DFT results

DFT-PBE run on lacunar spinel V₄AlS₈ (F-43m) (remark: doubtful: the average over energy may be far from the value at the Fermi level itself, and can even change the other way) finished: spin polarization ratio near the Fermi energy = -27.91 %
DFT-PBE run on barium zirconium ruthenium oxide Ba₂ZrRuO₆ (P4/mmm) (remark: doubtful) finished: spin polarization ratio near the Fermi energy = -48.13 %, largest on-site spin moment = 1.469 μB
revPBE run on SrNiOS (Pmmm) (remark: doubtful) finished: spin polarization ratio near the Fermi energy = -74.48 %, largest on-site spin moment = 0.861 μB
DFT-PBEsol run on TiSi₂C₂Sn (P3m1), under an applied pressure of 4 GPa (remark: doubtful) finished: spin polarization ratio near the Fermi energy = 30.01 %
DFT (LDA) run on strontium iron osmium oxide Sr₂FeOsO₆ (I4/mmm) finished: spin polarization ratio near the Fermi energy = 18.30 %
DFT-PBEsol run on B2 CoHf (Pm-3m) (remark: not the ground state) finished: spin polarization ratio near the Fermi energy = -10.58 %
DFT-PBE run on CaIrO3 (Cmcm) finished: spin polarization ratio near the Fermi energy = -9.44 %
DFT (r2SCAN) run on Hf2MnCo (I4/mmm) finished: spin polarization ratio near the Fermi energy = 35.14 %, largest on-site spin moment = 0.870 μB
DFT (LDA) run on Fe3C (Pnma) finished: spin polarization ratio near the Fermi energy = 6.10 %
DFT-PBEsol run on B20-type MnGe finished: spin polarization ratio near the Fermi energy = 3.81 %, largest on-site spin moment = 1.992 μB; vs experiment: ordered moment = 1.83 μB (B20 cubic, for Mn, 10 K, neutron powder diffraction)
DFT-PBE run on CuZnGe₂O₆ (R3) finished: spin polarization ratio near the Fermi energy = -99.95 %
DFT-PBEsol run on chromium cobalt germanide CrCo₂Ge (Fm-3m), under an applied pressure of 8 GPa finished: spin polarization ratio near the Fermi energy = 96.62 %
DFT-PBE run on Mn₂PAs (Pmn2₁), ε_biax = -3% in the (001) plane finished: spin polarization ratio near the Fermi energy = -49.30 %, largest on-site spin moment = 1.539 μB
DFT-PBEsol run on neodymium zinc titanium oxide Nd₂ZnTiO₆ (P4/mmm), under an applied pressure of 10 GPa finished: spin polarization ratio near the Fermi energy = 96.93 %, largest on-site spin moment = 2.966 μB
DFT-PBE run on lanthanum aluminum ruthenium oxide La₂AlRuO₆ (R-3) finished: spin polarization ratio near the Fermi energy = -92.46 %, largest on-site spin moment = 0.719 μB
DFT-PBEsol run on vanadium sulfide VS₂, free-standing 2D crystal, both in-plane lattice constants changed by +2.4% finished: spin polarization ratio near the Fermi energy = 2.13 %, avg. in-plane σ_2D (tension > 0) = 2.485 N/m